Computed values

β-titanium was studied in LDA, where its density of states within about 0.4 eV of the Fermi level equals 2.056 states/eV per atom.
Within GGA-PBEsol, FeCoPt6 (space group R-3m) (2 + 2 superlattice) is found to have a net magnetic moment of 0.84 μB per atom.
Within LAK, CaPd$_2$SiP (space group I4mm) is found to have a computed band gap of 0.00 eV.
WC-type zirconium monotelluride was studied in HSE06, where its computed band gap equals 0.00 eV.
Within LDA, Cu2TlInSe4 (space group I-4) (1 + 1 superlattice) is found to have a density of states within about 0.4 eV of the Fermi level of 0.171 states/eV per atom.
CsGdS$_2$ (space group R$\bar{3}$m) was studied in GGA-PBEsol, where its volume equals 28.6 Å³ per atom. Experimentally, CsGdS2 (R-3m) has a volume of 29.41 Å³/atom (293 K, diffraction).
SrLi$_2$O$_2$ (space group I4$_1$/amd) was studied in HSE06, where its formation energy equals -2.09 eV per atom.
CrB-type vanadium monoboride was studied in PET-OMat-S (machine-learned potential), where its formation energy equals -0.84 eV per atom. In experiments on it, the formation enthalpy is -138.49 kJ/mol, or -0.71768 eV/atom (298 K).
Within SevenNet-l3i5 (machine-learned potential), Sr$_2$AlInSn$_3$ (space group C2/m) (2 + 2 superlattice) is found to have a formation energy of -0.38 eV per atom.
HfFeIrGa (space group F-43m) was studied in HSE06, where its volume equals 14.5 Å³ per atom.
Within GGA-PBEsol, HfPdRuCu (space group P4/mmm) (1 + 1 superlattice) is found to have a density of states within about 0.4 eV of the Fermi level of 0.582 states/eV per atom.
stannous telluride (space group P6$_3$/mmc) was studied in M06-SX, where its computed band gap equals 0.00 eV. In experiments on SnTe (NaCl type, Fm-3m), the band gap is 0.18 eV (300 K).